Calculated properties

Within DFT (PBEsol), Fe2CoPd2 (I4mm) is found to have a density of 10.03 g/cm³, a mean distance to the nearest neighbour of 2.523 Å, a lattice constant a of 2.712 Å, a lattice constant c of 17.27 Å and a mean distance from the Pd site to its 10 nearest neighbours of 2.653 Å.
WTeO6 (P4cc) was studied in DFT (PBEsol), where its density equals 6.407 g/cm³, its mean distance to the nearest neighbour equals 1.874 Å, its lattice constant a equals 5.253 Å, its lattice constant c equals 7.654 Å and its mean distance from the Te site to its 5 nearest neighbours equals 1.906 Å.
SrTi2SnO6 (strontium titanium tin oxide) (P4/mmm) was studied in DFT (PBEsol), where its density equals 5.573 g/cm³, its mean distance to the nearest neighbour equals 2.110 Å, its lattice constant a equals 5.512 Å, its lattice constant c equals 3.904 Å and its mean distance from the Sr site to its 12 nearest neighbours equals 2.750 Å.
Within rVV10, palladium diselenide (P6_3/mmc) is found to have a density of 6.687 g/cm³, a mean distance to the nearest neighbour of 2.603 Å, a lattice constant a of 3.686 Å, a lattice constant c of 11.16 Å and a shortest distance from Pd to another atom of 2.603 Å. In experiments on PdSe2 (distorted pyrite-type orthorhombic, Pbca), the density is 6.77 g/cm³.
Within DFT (r2SCAN), intermetallic ScAg (P4/nmm) is found to have a density of 6.228 g/cm³, a mean distance to the nearest neighbour of 2.902 Å, a lattice constant a of 3.538 Å, a lattice constant c of 6.511 Å and a mean distance from the Sc site to its 14 nearest neighbours of 3.227 Å.
Within DFT (PBE), Pb4SSe2Te (Pm) is found to have a density of 6.334 g/cm³, a mean distance to the nearest neighbour of 2.958 Å, a lattice constant a of 6.290 Å, a lattice constant b of 4.838 Å, a lattice constant c of 9.876 Å and a β of the conventional cell of 90.12 °.
rock-salt tin monosulfide (Fm-3m) was studied in DFT (r2SCAN), where its density equals 5.114 g/cm³, its mean distance to the nearest neighbour equals 2.904 Å, its lattice constant a equals 5.807 Å and its mean distance from the S site to its 6 nearest neighbours equals 2.904 Å. In the lab, it shows a = 5.8 Å (diffraction). In the lab, SnS (Pnma) shows a density of 5.08 g/cm³ (288 to 298 K).
InGa2Al3As6 (Cm) was studied in DFT (PBEsol), where its density equals 4.588 g/cm³, its mean distance to the nearest neighbour equals 2.465 Å, its lattice constant a equals 13.46 Å, its lattice constant b equals 4.059 Å, its lattice constant c equals 11.49 Å and its β of the conventional cell equals 115.2 °.